First-principles data

At the r2SCAN level, 6H-SiC [P63mc] (started as P63mc (form 2)) shows a volume per atom of 10 Å^3/atom. Experimentally, SiC (P63mc) has a volume of 10.36 Å³/atom (6-layer polytype, diffraction).
According to AM05, NaO (sodium oxide) [P63/mmc] has a volume per atom of 17 Å^3/atom. Measurements on NaO (P-62m) find a volume of 12.48 Å³/atom (diffraction).
At the PET-OMAD-S+D3(BJ) (machine-learned potential) level, Mg6ZnO7 (magnesium zinc oxide) [R-3m] (biaxially strained by -0.5% in the (11-20) plane) shows a volume per atom of 9 Å^3/atom.
According to EAM (force field), intermetallic ZrTi2 [P6/mmm] has a volume per atom of 20 Å^3/atom.
At the PBEsol level, cubic Fe3O4 shows a volume per atom of 10 Å^3/atom. Experiment gives it a volume of 10.56 Å³/atom (diffraction).
According to r2SCAN, ordered Ge0.75Si0.25 [P3m1] (biaxially strained by -1.5% in the (0001) plane) has a volume per atom of 21 Å^3/atom.
According to PET-OMat-S (machine-learned potential), YInN2 (yttrium indium nitride) [P-3m1] (pressure: 4 GPa) has a volume per atom of 14 Å^3/atom.
According to vdW-DF-cx, intermetallic OsGa3 [P42/mnm] has a volume per atom of 18 Å^3/atom.
According to rev-vdW-DF2, PbTiCSn [P3m1] (at 8 GPa) has a volume per atom of 19 Å^3/atom.
At the PET-MAD-S 1.6 (machine-learned potential) level, Al3Ga3N4As2 [Pmm2] (-1% axial strain in the [010] direction) shows a volume per atom of 14 Å^3/atom.
At the PET-OMat-S (machine-learned potential) level, Ru3Co6Cu5 [P3m1] (+1% uniaxial strain along [0001]) shows a volume per atom of 12 Å^3/atom.
At the PBEsol level, Cu2O [Pn-3m] shows a volume per atom of 13 Å^3/atom. In experiments on it, the volume is 12.96 Å³/atom (diffraction).
At the PET-OMat-S (machine-learned potential) level, ordered Ge0.25Si0.75 [R3m] (biaxially strained by +2% in the (0001) plane) shows a volume per atom of 22 Å^3/atom.
According to PBE, TaNb6C7 [P-6m2] has a volume per atom of 12 Å^3/atom.
At the PBE level, Sm2CrB2 (samarium chromium boride) [P42/mnm] shows a volume per atom of 18 Å^3/atom.
According to PET-MAD-S 1.6 (machine-learned potential), C14 Al2Hf [P63/mmc] (biaxially strained by +0.8% in the (0001) plane) has a volume per atom of 17 Å^3/atom.